DFT results

| Formula | Symmetry | System | Theory | Result | experiment |
|---|---|---|---|---|---|
| Ag5Al7 | #38 | - | DFT-PBEsol | cell parameter a 3.880 Å; length of lattice vector b 6.161 Å; length of lattice vector c 16.35 Å; density ρ 6.189 g/cm^3; average distance from each atom to its closest neighbor 2.688 Å | - |
| α-BiTaO4 | - | - | DFT-PBEsol | cell parameter a 5.655 Å; length of lattice vector b 11.76 Å; length of lattice vector c 4.970 Å; density ρ 9.123 g/cm^3; average distance from each atom to its closest neighbor 1.975 Å | a = 5.638, b = 11.773, c = 4.961 Å (diffraction, on the paper's own axes); BiTaO4 (phase not stated): density = 9.149 g/cm³ (from XRD lattice parameters) |
| ordered Mg0.25Zn0.75Te | #115 | - | DFT-PBEsol | cell parameter a 4.345 Å; length of lattice vector c 12.40 Å; density ρ 5.186 g/cm^3; average distance from each atom to its closest neighbor 2.653 Å | - |
| Zn3V2O8 | #166 | +2% equibiaxial strain in (0001) | DFT-HSE06 | cell parameter a 6.137 Å; length of lattice vector c 13.65 Å; density ρ 4.766 g/cm^3; average distance from each atom to its closest neighbor 1.787 Å; smallest first-neighbour distance of zinc 2.037 Å; longest Zn–X distance (X = first-shell neighbor) 2.198 Å | unstrained Zn3V2O8 (Cmce): density = 5000 kg/m³ |
| Ni5PdSi3 | #38 | - | DFT-r2SCAN | cell parameter a 2.882 Å; length of lattice vector b 11.05 Å; length of lattice vector c 6.441 Å; density ρ 7.842 g/cm^3; average distance from each atom to its closest neighbor 2.307 Å | - |
| CdTe | #166 | - | HSE06+D3 | cell parameter a 4.642 Å; length of lattice vector c 21.19 Å; density ρ 6.049 g/cm^3; average distance from each atom to its closest neighbor 2.826 Å | CdTe (F-43m): density = 5.854 g/cm³ (single crystal, 293 K) |
| C2N2O6S2 | #15 | external pressure of 3 GPa | r2SCAN+D3(BJ) | cell parameter a 6.478 Å; length of lattice vector b 7.513 Å; length of lattice vector c 11.13 Å; density ρ 2.610 g/cm^3; average distance from each atom to its closest neighbor 1.349 Å; smallest first-neighbour distance of carbon 1.278 Å | - |
| L10 TiAl | - | -0.5% uniaxial strain parallel to [001] | DFT-r2SCAN | cell parameter a 2.816 Å; length of lattice vector c 4.042 Å; density ρ 3.878 g/cm^3; average distance from each atom to its closest neighbor 2.816 Å; smallest first-neighbour distance of aluminum 2.816 Å; longest Al–X distance (X = first-shell neighbor) 2.837 Å | TiAl (tetragonal P4/mmm): a = 2.826, c = 4.074 Å (phase in multiphase Dy-doped Ti-Al alloy, XRD Rietveld refinement); unstrained TiAl (γ, L1_0, P4/mmm): density = 3.837 g/cm³ |
| TiMo2S6 | #8 | -2% equibiaxial strain in (100) | r2SCAN+D3(BJ) | cell parameter a 12.23 Å; length of lattice vector b 3.150 Å; length of lattice vector c 9.376 Å; density ρ 4.517 g/cm^3; average distance from each atom to its closest neighbor 2.386 Å; smallest first-neighbour distance of molybdenum 2.376 Å | - |
| InGaSTe | Ima2 | at 3 GPa | DFT-r2SCAN | cell parameter a 6.702 Å; length of lattice vector b 7.616 Å; length of lattice vector c 7.887 Å; density ρ 5.678 g/cm^3; average distance from each atom to its closest neighbor 2.729 Å; smallest first-neighbour distance of gallium 3.149 Å | - |
| NbMoW2Ru4Co8 | #107 | external pressure of 7.5 GPa | DFT-r2SCAN | cell parameter a 5.170 Å; length of lattice vector c 14.47 Å; density ρ 12.30 g/cm^3; average distance from each atom to its closest neighbor 2.517 Å; smallest first-neighbour distance of niobium 2.528 Å; longest Nb–X distance (X = first-shell neighbor) 2.667 Å | - |
| Ag8In3Sn | R3m | - | DFT-r2SCAN | cell parameter a 5.555 Å; length of lattice vector c 27.11 Å; density ρ 9.119 g/cm^3; average distance from each atom to its closest neighbor 2.916 Å; smallest first-neighbour distance of indium 3.204 Å; longest In–X distance (X = first-shell neighbor) 3.426 Å | - |
| La6GdSe8 | #225 | - | DFT-PBEsol | cell parameter a 11.98 Å; density ρ 6.261 g/cm^3; average distance from each atom to its closest neighbor 2.962 Å; smallest first-neighbour distance of lanthanum 2.996 Å; longest La–X distance (X = first-shell neighbor) 2.997 Å | - |
| Sn2MgO3 | #31 | +1% equibiaxial strain in (001) | DFT-r2SCAN | cell parameter a 3.364 Å; length of lattice vector b 4.885 Å; length of lattice vector c 14.14 Å; density ρ 4.428 g/cm^3; average distance from each atom to its closest neighbor 1.993 Å; smallest first-neighbour distance of magnesium 1.911 Å | - |
| Cd2TaN3 | #12 | - | DFT-HSE06 | cell parameter a 5.621 Å; length of lattice vector b 9.768 Å; length of lattice vector c 5.795 Å; density ρ 9.909 g/cm^3; average distance from each atom to its closest neighbor 2.175 Å; β (conventional cell) 109.4 deg | - |
| D019 WCo3 | - | +2.4% equibiaxial strain in (0001) | DFT-PBEsol | cell parameter a 5.167 Å; length of lattice vector c 3.987 Å; density ρ 12.99 g/cm^3; average distance from each atom to its closest neighbor 2.477 Å; smallest first-neighbour distance of cobalt 2.464 Å; longest Co–X distance (X = first-shell neighbor) 2.659 Å | unstrained WCo3 (Ni3Sn type (D0_19), P63/mmc): a = 5.13, c = 4.13 Å (X-ray diffraction) |